Within r2SCANh, β-NaFeO2-type CdGeN2 is found to have a calculated direct gap E_g^dir of 2.18 eV, a density ρ of 6.80 g/cc and a signed distance to the hull of all other phases (positive above) of -3 meV per atom.
BaVHO2 (P4/mmm) was studied in r2SCAN meta-GGA, where its magnetic moment equals 0.00 Bohr magnetons per atom.
Zr2Fe (I4/mcm, no. 140) (double counting: fixed, kelvin: 600) was studied in PBEsol+DMFT at 600 K with a fixed double counting, where its magnetic-ion share of the DMFT DOS at the gap edge where that share is smaller (0 if gapless or if a wide band sets the gap) equals 0.0 %.
Within HSEsol, CuZnBS3 (Cc, no. 9) is found to have a magnetic moment of 0.00 Bohr magnetons per atom.
Within r2SCAN meta-GGA, Ba2V3F12 (R3, no. 146) is found to have a calculated direct gap E_g^dir of 0.21 eV.
Within HSE06 hybrid DFT, YZr3N5 (Cm) is found to have a calculated direct gap E_g^dir of 3.24 eV.
Within r2SCAN meta-GGA, Ca2SiB2O7 (P21, no. 4) is found to have a V/N of 10.1 Å³/atom. Experimentally, Ca2SiB2O7 (P-421m) has a volume of 10.19 Å³/atom (diffraction).
Li3MnH6 (R3, no. 146) was studied in r2SCAN meta-GGA, where its density ρ equals 1.71 g/cc, its signed distance to the hull of all other phases (positive above) equals 33 meV per atom and its cohesive energy per atom equals 2.46 eV/atom.
NiPt (R-3m, no. 166) was studied in DFT (PBE), where its magnetic moment equals 0.52 Bohr magnetons per atom. Measurements on Ni0.5Pt0.5 (alloy, Fm-3m) find a saturation moment per atom of 0.22 μB (average moment per atom).
Within DFT (PBE), Li2TiO3 (Cmcm, no. 63) is found to have a formation energy of -2.62 eV/atom. Measurements on Li2TiO3 (C2/c) find a formation enthalpy of -1670.7 kJ/mol, or -2.8859 eV/atom (298.15 K).
Within rev-vdW-DF2, In3BrCl2 (Cmcm, no. 63) is found to have a density ρ of 4.54 g/cc.
Ba3MnFe2O9 (P63mc, no. 186) was studied in r2SCAN meta-GGA, where its density ρ equals 6.33 g/cc, its signed distance to the hull of all other phases (positive above) equals 8 meV per atom and its cohesive energy per atom equals 5.32 eV/atom.
CdGa2GeN4 (Pmn21, no. 31) was studied in r2SCANh, where its calculated band gap equals 2.54 eV.
N4H9I3 (R3m, no. 160) was studied in r2SCAN+D4, where its magnetic moment equals 0.00 Bohr magnetons per atom.
Ca(OH)2·H2O (P21/m, no. 11) was studied in r2SCAN+rVV10, where its V/N equals 9.3 Å³/atom.
Y3Al (Pm-3m, no. 221) was studied in r2SCAN meta-GGA, where its maximum magnetic moment on an individual atom equals 0.33 μ_B, its magnetisation μ_0M equals 0.15 T and its magnitude of the spin polarization at the Fermi level equals 35 %.
Within r2SCAN+U, Ca3Co5O10 (Cm, no. 8) (remark: the magnetic order is undecided) is found to have a maximum magnetic moment on an individual atom of 0.90 μ_B, a magnetisation μ_0M of 0.06 T and an energy of the lowest non-ferromagnetic order relative to the ferromagnetic state of 0.0 meV per magnetic atom.
Within r2SCAN meta-GGA, Mg2SiS4 (I-42m, no. 121) is found to have a density ρ of 2.07 g/cc.
GdReO4Br2 (I-4m2) was studied in r2SCAN meta-GGA, where its V/N equals 22.9 Å³/atom.
Cs3ScCl6 (I4/m) was studied in r2SCAN+rVV10, where its magnetic moment equals 0.00 Bohr magnetons per atom.
Within r2SCAN meta-GGA, LuCo4Ge2 (P42/mnm) is found to have a magnetic moment of 0.87 Bohr magnetons per atom.
Within r2SCAN meta-GGA, SnMo4O6 (P4/mbm, no. 127) is found to have a formation energy of -1.72 eV/atom.
Within r2SCAN meta-GGA, SmCd3 (Fm-3m, no. 225) is found to have a density ρ of 8.71 g/cc, a signed distance to the hull of all other phases (positive above) of -2 meV per atom and a density of states at the Fermi level of 0.32 per eV per atom.
Li4Co7O14 (C2/m, no. 12) was studied in r2SCAN+U, where its calculated direct gap E_g^dir equals 1.61 eV.